DFT results

With PBE+D3(BJ), we obtain for HfSnS4 (P-3m1) (biaxially strained by +0.8% in the (0001) plane) a volume of 22.3 Å³ per atom.
With PBE, we obtain for ordered PbS0.75Se0.125Te0.125 (R-3m) (-1.5% uniaxial strain parallel to [0001]) a volume of 28.3 Å³ per atom.
Measurements on SiC (R3m) find a volume of 10.36 Å³/atom (diffraction). Calculations on 4H-SiC (P63mc) (initial symmetry P63mc) with SCAN yield a volume of 10.3 Å³ per atom.
With PBE, we obtain for RuSi2 (Fm-3m) a volume of 15.3 Å³ per atom.
With PBEsol, we obtain for ordered OsGe0.25Si0.75 (R3) (biaxially strained by +1.5% in the (11-20) plane) a volume of 14.0 Å³ per atom.
With PBE+D3, we obtain for ordered In0.6Ga0.4As0.4Sb0.6 (R3m) a volume of 31.1 Å³ per atom.
Calculations on Cd3Ni3B4O12 (R3) with PBE+U yield a volume of 12.0 Å³ per atom.
Experimentally, PbTiO3 (P4mm) has a volume of 12.63 Å³/atom (diffraction). With MACE-MPA-0 (machine-learned potential), we obtain for tetragonal perovskite PbTiO3 (remark: doubtful: it relaxed to a cell whose proportions differ from the given one's by over 8%) a volume of 14.4 Å³ per atom.
Experiment gives HfN (Fm-3m) a volume of 11.53 Å³/atom (diffraction). Calculations on delta-HfN with LDA yield a volume of 11.1 Å³ per atom.
As measured, Mo (Im-3m) has a volume of 15.57 Å³/atom (diffraction). With PET-OMat-S (machine-learned potential), we obtain for Mo (I4/mmm) a volume of 16.1 Å³ per atom.
In experiments on YRh3B (Pm-3m), the volume is 14.44 Å³/atom (diffraction). Calculations on cubic perovskite YRh3B with SevenNet-l3i5 (machine-learned potential) yield a volume of 15.0 Å³ per atom.
With LDA, we obtain for ordered Sn0.5Si0.5O2 (I-4m2) a volume of 11.0 Å³ per atom.
With PBEsol, we obtain for NbPdGe (P4/nmm) a volume of 16.3 Å³ per atom.
With PBEsol, we obtain for Nb2TiVO8 (Pmmm) a volume of 10.9 Å³ per atom.
With PBE+U, we obtain for Mg2FeV2O8 (Cmce) a volume of 11.7 Å³ per atom.
Calculations on InGaSbAs (P3m1) with PBE yield a volume of 29.8 Å³ per atom.
Calculations on Bi3SbTe6 (C2/m) with GFN1-xTB (tight binding) yield a volume of 30.4 Å³ per atom.
With PET-MAD-S 1.6 (machine-learned potential), we obtain for AuB3P3 (Pm) a volume of 16.5 Å³ per atom.
In experiments on unstrained Ta2C (P-3m1), the volume is 13.77 Å³/atom (293 K, diffraction). With revPBE, we obtain for anti-CdI2-type Ta2C (biaxially strained by -1% in the (0001) plane) a volume of 13.9 Å³ per atom.
Calculations on LiAuSn2 (P-3m1) (-1.5% uniaxial strain parallel to [0001]) with PBEsol yield a volume of 21.7 Å³ per atom.
With CHGNet 0.3.0 (machine-learned potential), we obtain for V4AlC3 MAX phase (P63/mmc) (+1.5% biaxial strain in the (0001) plane) a volume of 10.7 Å³ per atom.
With MACE-MPA-0 (machine-learned potential), we obtain for Cs2Te3 (Cmc21) (remark: doubtful: it relaxed to a cell whose proportions differ from the given one's by over 8%) a volume of 49.5 Å³ per atom.
As measured, SiSe2 (Ibam) has a volume of 28.28 Å³/atom (diffraction). With PET-OMat-S+D3(BJ) (machine-learned potential), we obtain for SiSe2 (P42/mnm) a volume of 20.9 Å³ per atom.
Calculations on CuAlNCl (R3m) with PET-OMat-S (machine-learned potential) yield a volume of 16.6 Å³ per atom.
Calculations on Mo4SSe7 (Cm) with PET-MAD-S 1.6+D3(BJ) (machine-learned potential) yield a volume of 20.4 Å³ per atom.
With r2SCAN, we obtain for Ni2AsBr (P-4m2) (+3.6% uniaxial strain along [100]) a volume of 18.9 Å³ per atom.
With PBEsol, we obtain for Ni2NH (P-4m2) a volume of 8.1 Å³ per atom.
When ZnS (F-43m) is measured, the volume is 19.84 Å³/atom (diffraction). Calculations on zinc blende ZnS with PET-OMat-S (machine-learned potential) yield a volume of 20.2 Å³ per atom.
Calculations on ordered NiGe0.25Si0.75 (Pm) (biaxially strained by +0.8% in the (001) plane) with GFN1-xTB (tight binding) (remark: doubtful: it relaxed to a cell whose proportions differ from the given one's by over 8%) yield a volume of 13.9 Å³ per atom.
With MACE-MPA-0 (machine-learned potential), we obtain for InGaAl2Se6 (R3) a volume of 22.5 Å³ per atom.
When unstrained BaMnO3 (P63/mmc) is measured, the volume is 13.54 Å³/atom (diffraction). With r2SCAN, we obtain for BaMnO3 (R3m) (biaxially strained by +1.5% in the (0001) plane) a volume of 13.2 Å³ per atom.
Measurements on unstrained Nb5Cu4Si4 (I4/m) find a volume of 14.38 Å³/atom (diffraction). With PBE, we obtain for Nb5Cu4Si4 (I4/m) (biaxially strained by +1% in the (001) plane) a volume of 14.7 Å³ per atom.